Calculated properties

At the GGA-PBEsol level, trigonal Ta2WMo2C5 [P3m1] shows a computed band gap of 0.00 eV.

In the lab, SrAl2O4 (P21) at ambient pressure shows an optical gap of 6.5 eV (onset of fundamental absorption in VUV spectra). According to DD-r2SCANH, orthorhombic SrAl2O4 [Pnma] (pressurized to 10 GPa) has a computed band gap of 7.87 eV.

According to HSE, monoclinic In2GaAlAs4 [Cm] has a computed band gap of 0.99 eV.

According to HLE17, orthorhombic Cd2HgSeS2 [Imm2] has a computed band gap of 1.15 eV.